Hf3S6Se2Zr (space group P3m1) by DD-PBE0 => calculated largest eigenvalue gap in the neighborhood of the Fermi level 1.138 eV, calculated E_gap (HOMO-LUMO) 1.138 eV
AgIn2PSe2 (space group I-4m2), Bi substituting for Se, 1 in 10 by HSE06 => calculated largest eigenvalue gap in the neighborhood of the Fermi level 0.515 eV, calculated E_gap (HOMO-LUMO) 0.515 eV, cell spin magnetic moment 1 Bohr magnetons, maximum site-projected spin moment 0.316 Bohr magnetons
As2GaIn3P2 (space group P-4m2), Zn-for-In substitution (site 3 of 3), 1 of 12 replaced by r2SCAN+rVV10 => calculated largest eigenvalue gap in the neighborhood of the Fermi level 0.642 eV, calculated E_gap (HOMO-LUMO) 0.000 eV
I (space group P2/c) by LDA => calculated largest eigenvalue gap in the neighborhood of the Fermi level 0.611 eV, calculated E_gap (HOMO-LUMO) 0.611 eV; vs experiment: I2 (orthorhombic): band gap 1.3 eV (approximate value)
CsPbCO3F (space group P-6m2) by vdW-DF3-opt2 => calculated largest eigenvalue gap in the neighborhood of the Fermi level 3.423 eV, calculated E_gap (HOMO-LUMO) 3.423 eV; vs experiment: band gap 4.1 eV (experimental value quoted from Tran et al. 2014)
AlGaSSe2 (space group Cc), neutral Al monovacancy, supercell of 30 atoms by PBE0-1/3 => calculated largest eigenvalue gap in the neighborhood of the Fermi level 2.218 eV, calculated E_gap (HOMO-LUMO) 2.218 eV, cell spin magnetic moment 1 Bohr magnetons, maximum site-projected spin moment 0.383 Bohr magnetons
AlGaSeTe (space group P3m1) by HSE06+D3(BJ) => calculated largest eigenvalue gap in the neighborhood of the Fermi level 1.151 eV, calculated E_gap (HOMO-LUMO) 1.151 eV
HfSnSSe3 (space group P3m1) by rev-vdW-DF2 => calculated largest eigenvalue gap in the neighborhood of the Fermi level 0.249 eV, calculated E_gap (HOMO-LUMO) 0.249 eV
Al7As4GaSb4 (space group R3), neutral interstitial Al, supercell of 32 atoms by r2SCAN => calculated largest eigenvalue gap in the neighborhood of the Fermi level 0.324 eV, calculated E_gap (HOMO-LUMO) 0.000 eV
Cd2Mg3O8Zn3 (space group P3m1), neutral Zn on the Mg site (site 3 of 3), supercell of 48 atoms by DD-r2SCANH => calculated largest eigenvalue gap in the neighborhood of the Fermi level 3.123 eV, calculated E_gap (HOMO-LUMO) 3.123 eV
ordered Sn0.25Ge0.75Se2 (space group C2), Si-for-Ge substitution (site 2 of 2), dopant: Si, 16.7% by HSE06 => calculated largest eigenvalue gap in the neighborhood of the Fermi level 2.572 eV, calculated E_gap (HOMO-LUMO) 2.572 eV
HHfN (space group F-43m), As-for-N substitution, dopant: As, 5% by DSH => calculated largest eigenvalue gap in the neighborhood of the Fermi level 2.332 eV, calculated E_gap (HOMO-LUMO) 2.332 eV
Cs2S4Zn3 (space group Ibam), neutral S monovacancy, supercell of 36 atoms by HSE06 => calculated largest eigenvalue gap in the neighborhood of the Fermi level 2.930 eV, calculated E_gap (HOMO-LUMO) 2.930 eV
ordered GaSe0.25S0.75 (space group P-6m2) by DD-r2SCANH => calculated largest eigenvalue gap in the neighborhood of the Fermi level 2.545 eV, calculated E_gap (HOMO-LUMO) 2.545 eV
BS2 (space group P21/c), Te-for-S substitution (site 2 of 4), dopant: Te, 3.12% by HSE06+D3(BJ) (remark: doubtful: the cell isn't fully relaxed) => calculated largest eigenvalue gap in the neighborhood of the Fermi level 2.897 eV, calculated E_gap (HOMO-LUMO) 2.897 eV
Cl2Cs (space group I4/mmm), neutral interstitial Ar, supercell of 30 atoms by B1WC => calculated largest eigenvalue gap in the neighborhood of the Fermi level 3.502 eV, calculated E_gap (HOMO-LUMO) 3.502 eV